{"compound": "PbSrTiZrO6", "space_group": "F-43m", "system": "on the lattice of BaSrTiZrO6", "method": "DFT-PBEsol", "mean distance to the nearest neighbour [Å]": 2.156, "mean distance from the Pb site to its 12 nearest neighbours [Å]": 2.864}
{"compound": "HfSiO4", "space_group": "I41/amd, no. 141", "observed": "volume 10.73 Å³/atom (diffraction)", "method": "MACE-MPA-0 (machine-learned potential)", "volume [Å³ per atom]": 11.0}
{"compound": "Fe-Pd compound Fe7Pd", "space_group": "Cmmm, no. 65", "system": "under uniaxial strain of -1% in the [100] direction", "method": "DFT-PBE", "longest distance from Pd to its first shell of neighbours [Å]": 3.039, "mean transverse strain [%]": 0.383}
{"compound": "chromium tin oxide Cr2Sn2O7", "space_group": "I41/amd, no. 141", "method": "PBE+U", "net moment [μB per atom]": 0.00}
{"compound": "Ga2PSb", "space_group": "P-4m2, no. 115", "system": "at the lattice parameters of Ga2AsSb", "method": "DFT-PBEsol", "elastic constant C44 [GPa]": 43.78, "Poisson's ratio (Hill average)": 0.199, "longitudinal speed of sound in a polycrystal [km/s]": 4.502, "transverse speed of sound in a polycrystal [km/s]": 2.760, "elastic Debye temperature [K]": 307.8}
{"compound": "magnesium aluminum zirconium oxide MgAl2ZrO6", "space_group": "R32, no. 155", "system": "under 6 GPa pressure", "method": "DFT-PBE", "calculated band gap [eV]": 3.80}
{"compound": "hafnium zirconium chromium nitride HfZrCrN3", "space_group": "I4mm, no. 107", "method": "DFT-PBEsol", "resistivity times mean free path, ρλ (mean over directions) [10⁻¹⁶ Ω m²]": 9.749, "resistivity times mean free path, ρλ (in the basal plane) [10⁻¹⁶ Ω m²]": 7.573, "resistivity times mean free path, ρλ (along c) [10⁻¹⁶ Ω m²]": 22.92}
{"compound": "LaHfNO2", "space_group": "Imma, no. 74", "method": "DFT-PBEsol", "remark": "without LO-TO splitting", "top optical phonon [cm⁻¹]": 795}
{"compound": "Cu-Sn-Bi compound Cu2SnBi", "space_group": "P-6m2, no. 187", "method": "DFT-PBE", "remark": "doubtful", "mean Fermi velocity [10⁵ m/s]": 8.421}
{"compound": "PdNiPb", "space_group": "P4/nmm", "method": "DFT-PBE", "density of states within about 0.2 eV of the Fermi level [states/eV per atom]": 0.565}
{"compound": "erbium zirconium vanadium silicide ErZr2V3Si6", "space_group": "Immm, no. 71", "method": "DFT-PBE", "lattice constant a [Å]": 5.266, "lattice constant b [Å]": 8.141, "lattice constant c [Å]": 18.00}
{"compound": "Pb3C2Ge", "space_group": "P63mc, no. 186", "method": "DFT-PBEsol", "density [g/cm³]": 8.871, "mean distance to the nearest neighbour [Å]": 2.361, "lattice constant a [Å]": 3.894, "lattice constant c [Å]": 20.48, "mean distance from the Pb site to its first shell of neighbours [Å]": 2.341}
{"compound": "Li2SiO3", "space_group": "Cmc21, no. 36", "system": "ε_biax = -0.8% in the (100) plane", "method": "DFT (LDA)", "remark": "without LO-TO splitting", "top optical phonon [cm⁻¹]": 1037}
{"compound": "tin oxide SnO", "space_group": "Fm-3m, no. 225", "observed": "SnO (P4/nmm): Debye temperature 335 K (polycrystal, from elastic constants, ultrasonic pulse-echo speeds of sound)", "method": "DFT-r2SCAN", "elastic constant C44 [GPa]": 33.38, "Poisson's ratio (Hill average)": 0.391, "longitudinal speed of sound in a polycrystal [km/s]": 4.501, "transverse speed of sound in a polycrystal [km/s]": 1.904, "elastic Debye temperature [K]": 253.4}
{"compound": "Ge2Si3C3Sn2", "space_group": "R3m, no. 160", "system": "ε_biax = +2% in the (0001) plane", "method": "DFT-PBEsol", "volume [Å³ per atom]": 17.1}
{"compound": "copper oxide CuO", "space_group": "P42/mmc, no. 131", "observed": "CuO (monoclinic, C2/c): density 6.45 g/cm³ (293 K)", "method": "DFT-PBEsol", "lattice constant a [Å]": 2.905, "lattice constant c [Å]": 5.125, "density [g/cm³]": 6.107, "mean distance to the nearest neighbour [Å]": 1.937, "shortest distance from O to its first shell of neighbours [Å]": 1.937, "longest distance from O to its first shell of neighbours [Å]": 1.937}
{"compound": "copper zinc gallium sulfide CuZn2GaS4", "space_group": "I-42m, no. 121", "system": "under uniaxial strain of +2% in the [001] direction", "method": "DFT-PBEsol", "remark": "doubtful", "mean electronic relative permittivity": 7.300, "long-wavelength refractive index (mean over directions)": 2.702}
{"compound": "Tl2Ga2SbBi3", "space_group": "Pm", "method": "DFT-PBEsol", "mean distance from the Tl site to its 12 nearest neighbours [Å]": 3.608}
{"compound": "scandium indium gallium oxide ScInGa2O6", "space_group": "R3, no. 146", "system": "ε_biax = +0.8% in the (0001) plane", "method": "DFT-PBEsol", "strain normal to the (0001) plane [%]": -0.714}
{"compound": "SiGe", "space_group": "Cm, no. 8", "system": "ε_biax = +0.8% in the (010) plane", "observed": "Si0.5Ge0.5 (diamond-type random alloy, Fd-3m): highest zone-centre phonon 490 cm⁻¹ (film, 300 K, Raman scattering)", "method": "GFN1-xTB (tight binding)", "remark": "without LO-TO splitting", "top optical phonon [cm⁻¹]": 424}
{"compound": "cubic perovskite YAlO3", "space_group": "Pm-3m", "method": "DFT (LDA)", "calculated smallest direct gap [eV]": 3.339}
{"compound": "W4S5Se3", "space_group": "P3m1, no. 156", "system": "ε_biax = -3% in the (0001) plane", "method": "GFN1-xTB (tight binding)", "volume [Å³ per atom]": 16.8}
{"compound": "hafnium titanium molybdenum silicide Hf2TiMoSi4", "space_group": "Pm, no. 6", "method": "SevenNet-l3i5 (machine-learned potential)", "bulk modulus [GPa]": 176}
{"compound": "bismuth aluminum oxide BiAl3O6", "space_group": "Cm, no. 8", "method": "DFT-PBE", "density [g/cm³]": 5.306, "mean distance to the nearest neighbour [Å]": 1.878, "lattice constant a [Å]": 14.75, "lattice constant b [Å]": 2.975, "lattice constant c [Å]": 5.834, "β of the conventional cell [°]": 109.4}
{"compound": "tungsten molybdenum oxide WMoO6", "space_group": "Pmm2, no. 25", "system": "ε_biax = +1% in the (010) plane", "method": "DFT-PBEsol", "energy relative to the unstrained cell [meV/atom]": 2.835, "mean in-plane stress, positive in tension [GPa]": 3.535}
{"compound": "In2AlN2Sb", "space_group": "P3m1, no. 156", "method": "SCAN", "remark": "doubtful", "density of states within about 0.2 eV of the Fermi level [states/eV per atom]": 0.177}
{"compound": "LiAlI4", "space_group": "P-4m2", "method": "r2SCAN+rVV10", "mean electron mass [electron masses]": 0.21}
{"compound": "lithium bismuth vanadium oxide LiBiV2O7", "space_group": "C2, no. 5", "method": "DFT-PBEsol", "lowest optical phonon at the zone centre (negative if imaginary) [cm⁻¹]": 92.43}
{"compound": "barium manganese molybdenum oxide Ba2MnMoO6", "space_group": "Fm-3m, no. 225", "system": "(001) biaxial strain, ε∥ = +4.5%, ε⊥ = 0", "method": "DFT-HSE06", "net moment [μB per atom]": 0.50}
{"compound": "chalcopyrite CuAlTe2", "system": "under uniaxial strain of -2.4% in the [110] direction", "method": "DFT-PBE", "volume [Å³ per atom]": 27.8}
{"compound": "ReSSe", "space_group": "P-1", "observed": "ReSSe (alloy, P-1): optical gap 1.39 eV (exciton peak in optical absorption)", "method": "HSE06@PBE", "calculated band gap [eV]": 1.71}
{"compound": "magnesium cadmium selenide MgCdSe2", "space_group": "R3m, no. 160", "method": "DFT-PBE", "lowest optical phonon at the zone centre (negative if imaginary) [cm⁻¹]": 44.60}